- SrTlClBr2 (P21/m): PET-OMAD-S (machine-learned potential) ΔEf -1.8 eV/atom
- N5PSr9 (Cm): PBE0 calculated energy gap 1.7 eV
- LuNbO4 (Pban): Hartree-Fock volume 12 Å^3/atom
- ZrTiV2S8 (C2/m): HSE06+D3(BJ) calculated energy gap 0.0 eV
- O2Sr (Pna2_1): r2SCAN calculated energy gap 4.0 eV
- Cu3Ge2Ir4 (P-3m1), constrained to the Cu3Co4Ge2 lattice: PBEsol lowest zone-centre optic mode frequency (negative when imaginary) 105.4 1/cm
- Br2F4MoRb2 (I4/mmm): r2SCAN lowest zone-centre optic mode frequency (negative when imaginary) -78.85 1/cm
- Al2B3N5 (Imm2), at p = 6 GPa: r2SCAN (remark: without LO-TO splitting) highest phonon wavenumber at q = 0 (without LO–TO splitting) 1084 1/cm
- AlGaIn2N3Sb (Pm): LDA volume 16 Å^3/atom
- BiNbO6Pb2 (C2/m): MACE-MPA-0 (machine-learned potential) (remark: without LO-TO splitting) highest phonon wavenumber at q = 0 (without LO–TO splitting) 676 1/cm
- Ga2In2S3Se (Cm), (100)-plane biaxial strain: +2%: HISS calculated smallest direct gap 1.788 eV
- ClKLi2Se (I4mm): RS-DDH calculated energy gap 4.8 eV
- 2H-NbSe2, (0001)-plane biaxial strain: +1.5%: mBEEF near-Fermi-level density of states (DOS, window half-width ≈ 0.2 eV) 0.973 states/eV per atom
- AsGa5PSb3 (Imm2): r2SCAN (remark: without LO-TO splitting) highest phonon wavenumber at q = 0 (without LO–TO splitting) 326 1/cm
- Cl (P2_1/c): LDA volume 22 Å^3/atom; vs experiment: Cl (Cmce): volume = 29.12 Å³/atom (160 K, diffraction)
- Hf2PtSSe5 (P3m1): HSE06 calculated smallest direct gap 1.738 eV, directionally averaged hole effective mass (harmonic mean) 0.828 m0